Computed values

[GGA-PBEsol] CdZn6O7 (space group Imm2), +2.4% biaxial strain in the (010) plane, other dimensions held (remark: doubtful: the gap is so narrow that the bands may be inverted): effective mass of electrons = 0.07 m0
[rev-vdW-DF2] MoVP₂F₂ (space group P-6m2, No. 187): magnetization M = 0.11 μB per atom
[PBE+D3(BJ)] Re2SSe2Te (space group P3m1): formation enthalpy = -0.10 eV atom⁻¹
[r²SCAN] face-centered cubic Cu: DOS within ~0.2 eV of E_F = 0.283 states/eV per atom, Fermi-surface average of v_F = 11.53 10⁵ m/s
[PBEsol+U] Li2ReMoO6 (space group R-3): DOS within ~0.2 eV of E_F = 0.436 states/eV per atom
[PBE+D4] Ga3P2As (space group I-4m2): volume per atom = 21.1 Å^3/atom
[rigid-ion Morse (force field)] Ca₂TiSiO₆ (space group Fm-3m, No. 225), ε_biax = +3% in the (001) plane: volume per atom = 10.8 Å^3/atom; vs measured: unstrained Ca2TiSiO6 (Fm-3m): volume = 10.17 Å³/atom (diffraction)
[r²SCAN] cinnabar HgTe: volume per atom = 32.8 Å^3/atom; vs measured: HgTe (F-43m): volume = 33.85 Å³/atom (diffraction)
[GGA-PBEsol] Ba₂ZrSnO₆ (space group P4/mmm, No. 123): volume per atom = 14.3 Å^3/atom
[r2SCAN+D3(BJ)] InGaSe₂ (space group P-6m2, No. 187), +1.6% (0001) biaxial strain, out-of-plane dimension fixed: effective mass of electrons = 0.12 m0
[HSE06@PBE] Pb2GaSbO6 (space group P4/mmm): theoretical band gap E_g = 1.85 eV
[PET-OMAD-S (machine-learned potential)] WMoO6 (space group Cmm2), -1.5% uniaxial strain along [001]: volume per atom = 13.9 Å^3/atom
[LDA] TaNbBi2O10 (space group Pm) (remark: doubtful: it includes the strain energy of another functional's geometry): formation enthalpy = -1.98 eV atom⁻¹
[PBE+D3(BJ)] 2H-WSe₂, at 0.5 gigapascals: volume change = -0.963 %
[PET-OMat-S+D3(BJ) (machine-learned potential)] Zr₃Si₃N₈ (space group R3, No. 146): volume per atom = 11.7 Å^3/atom
[HSE06@PBE] Cs₂Pt₃S₂Se₂ (space group Fmm2, No. 42), +2% (001) biaxial strain, out-of-plane dimension fixed: theoretical direct band gap = 2.587 eV